PtCuAl$_4$ (11$\bar{2}$0) (R$\bar{3}$m), 6.2 Å film | DFT-PBEsol | electron work function: 4.56 eV
Hf$_2$TiMoSi$_8$ (P2) | DFT-PBEsol | calculated band gap: 0.00 eV
FeCo$_2$ (11$\bar{2}$0) (P$\bar{6}$m2), 6.1 Å film | DFT-PBEsol | density of states within about 0.2 eV of the Fermi energy: 0.971 states/eV per atom | spin polarization P close to the Fermi level: -63.83 % | highest spin moment of any atom: 2.845 μB
WMoN2 (P-6m2), (11-20) surface, 4.3 Å film | DFT-PBE | electron work function: 4.24 eV
CdI2-type tin diselenide, 2D sheet, 2 layers | PBE+D3 | cleaving energy: 0.33 J/m²
zinc-blende ZnSe (F-43m), (110) surface, 12.0 Å film | HSE06@PBE | calculated band gap: 2.68 eV [experiment: bulk ZnSe (F-43m): band gap 2.8 eV (0 K)]
Ga$_3$PAsSb (P3m1) | r²SCAN+rVV10 | density of states within about 0.4 eV of the Fermi energy: 0.027 states/eV per atom
L21 VMn$_2$Al (110), 6.1 Å film | DFT-r2SCAN (remark: doubtful) | density of states within about 0.2 eV of the Fermi energy: 0.535 states/eV per atom | spin polarization P close to the Fermi level: -31.57 % | highest spin moment of any atom: 3.724 μB
indium nitride (InN) (F$\bar{4}$3m), substitutional Ti on the In site, 1 in 16 | vdW-DF-cx | calculated energy gap between occupied and unoccupied states: 0.000 eV
HfZr$_3$O$_8$ (Pmm2), substitutional Ta on the Zr site (site 2 of 2), 1 in 6 | DFT-PBE (remark: doubtful: the moment doesn't fit the electron count, so bands are partly filled on this k-mesh) | cell spin magnetic moment: 0.884 μB | highest spin moment of any atom: 0.306 μB
SnGeTe2 (P4/mmm), (110) surface, 12.2 Å film | DFT-PBEsol | electron affinity χ: 3.85 eV
In$_3$PAsSb (100) (Imm2), 4.4 Å film | DFT-PBEsol | electron affinity χ: 3.81 eV
PbZrSeS$_2$ (Pm) | rev-vdW-DF2 (remark: doubtful: the average over energy may be far from the value at the Fermi level itself, and can even change the other way) | density of states within about 0.4 eV of the Fermi energy: 0.245 states/eV per atom
alpha-platinum dioxide (P$\bar{3}$m1), 2D sheet, 1 layer | WC | electron affinity χ: 5.55 eV
orthorhombic germanium monosulfide (Pnma), 2D sheet, 3 layers | rVV10 | electron affinity χ: 3.61 eV [experiment: GeS (Pnma): electron affinity 4.11 eV (photoemission ionisation energy minus band gap)]
Ti$_2$NbAl$_9$ (C2/m), neutral Al monovacancy (site 5 of 5), 36-atom cell | DFT-PBEsol | mean outward NN displacement Δr around the defect: -0.034 angstrom | max. displacement of host atoms: 0.106 angstrom